Calculated properties

baryte (BaSO<sub>4</sub>) by GGA-PBE (remark: of the electrons alone, at long wavelengths) -> refractive index 1.68, birefringence 0.0147 [measured: refractive index 1.64 (pigment), size of the birefringence 0.012 (barytes, at 589 nm, gamma minus alpha)]
Ag<sub>4</sub>V<sub>2</sub>O<sub>7</sub> (Pbca) by HSE06+D3 -> calculated band gap 2.78 eV
D024 TiNi<sub>3</sub> by rVV10 -> isotropic shear modulus 97.4 GPa, isotropic Young's modulus 250 GPa, isotropic Poisson's ratio 0.284, elastic constant C11 336 GPa, elastic constant C12 134 GPa, elastic constant C13 110 GPa
LiMgVO<sub>4</sub> (Cmcm) by HSE -> static dielectric constant 9.2 [measured: static permittivity 9.1 (microwave dielectric measurement)]
Mo2BC (Cmcm) by GGA-PBE -> isotropic shear modulus 187 GPa, isotropic Young's modulus 469 GPa, isotropic Poisson's ratio 0.254, elastic constant C11 526 GPa, elastic constant C12 205 GPa, elastic constant C13 215 GPa [measured: Young's modulus 460 GPa (orthorhombic)]
ScCl3 (R-3) by r²SCAN -> cohesive energy 4.40 eV per atom [measured: cohesive energy 4.45 eV per atom (heats of formation)]
Heusler Ni<sub>2</sub>NbSn by BLYP -> formation energy -0.07 eV/atom
ilmenite FeTiO3 (R-3) by r2SCAN+U -> isotropic shear modulus 66.6 GPa, isotropic Young's modulus 178 GPa, isotropic Poisson's ratio 0.339
neighborite (NaMgF<sub>3</sub>) by vdW-DF3-opt2 -> elastic constant C33 120 GPa, elastic constant C44 39.5 GPa, elastic constant C66 45.0 GPa
ferruccite (NaBF<sub>4</sub>) (Cmcm) by vdW-DF3-opt2 -> volume 11.8 Å³/atom [measured: volume 12.11 Å³/atom (diffraction)]
Na2O2 (P-62m) by r²SCAN -> lattice constant a 6.181 Å, lattice constant c 4.446 Å [measured: a = 6.22, c = 4.47 Å (hexagonal)]
palmierite-type Ba<sub>3</sub>V<sub>2</sub>O<sub>8</sub> by r2SCAN+D3 (remark: the highest polar mode's) -> TO phonon at Γ 876 cm⁻¹